Zr2Si3C5 (space group I-4m2), keeping the Ti2Si3C5 lattice by PBEsol -> calculated band gap Eg 0.00 eV
Ag2CdSiSeTe3 (space group Cm) by HISS -> Debye characteristic temperature from elastic data 183.8 K
Nb2CSi (space group Pmm2) by r2SCAN -> enthalpy of formation -0.21 eV per atom
B20 RuGe (space group P213), (111) plane strained biaxially by +2.25% by r2SCAN (remark: doubtful: the gap is so narrow that the bands may be crossed or inverted) -> calculated band gap Eg 0.12 eV [experimental value: unstrained RuGe (B20 cubic, P213): band gap 0.15 eV (ceramic, electrical resistivity)]
RbLiMgS2 (space group I-4m2), keeping the CsLiMgS2 lattice by TM -> calculated band gap Eg 3.24 eV
Pt2Si (space group I4/mmm) by AM05 -> average DOS within approximately ±0.2 eV of the Fermi level 0.250 states/eV per atom, Fermi-surface average of vF 10.50 10⁵ m/s
Ba2NbSnO6 (space group Fm-3m) by PBEsol -> lowest q = 0 optical phonon frequency ν_opt (minus sign if imaginary) -117.5 1/cm
LiYTe2 (space group P3m1) by HSE06 -> electron effective mass 0.61 m_0
TiTa4Mo (space group C2/m), +1.5% [100] uniaxial strain by PBEsol -> average DOS within approximately ±0.2 eV of the Fermi level 1.320 states/eV per atom, E_strain 2.093 meV/atom, uniaxial stress (tension positive) 2.536 GPa
SC16 AlAs, keeping the GaAs lattice by PBEsol -> calculated band gap Eg 0.36 eV [experimental value: unstrained AlAs (F-43m): band gap 2.16 eV (approximate)]
Rh2CuSi (space group P4/mmm) by HSE06 (remark: doubtful: it includes the strain energy of another functional's geometry) -> enthalpy of formation -0.69 eV per atom
GaAl3N3P (space group Amm2) by vdW-DF3-opt2 -> lowest q = 0 optical phonon frequency ν_opt (minus sign if imaginary) 96.41 1/cm
Zr2Mo (space group C2/m), keeping the Ti2Mo lattice by HSE06 -> average DOS within approximately ±0.2 eV of the Fermi level 0.914 states/eV per atom, Fermi-surface average of vF 5.033 10⁵ m/s
CsRbAg2S2 (space group P4mm) by PET-MAD-S 1.6 (machine-learned potential) -> lowest q = 0 optical phonon frequency ν_opt (minus sign if imaginary) 51.61 1/cm
RbKSeS (space group P3m1) by MACE-MPA-0 (machine-learned potential) -> enthalpy of formation -0.93 eV per atom
WS3 (space group P4/nmm) by HSEsol -> maximum zone-centre vibrational frequency of the computational cell 563.0 1/cm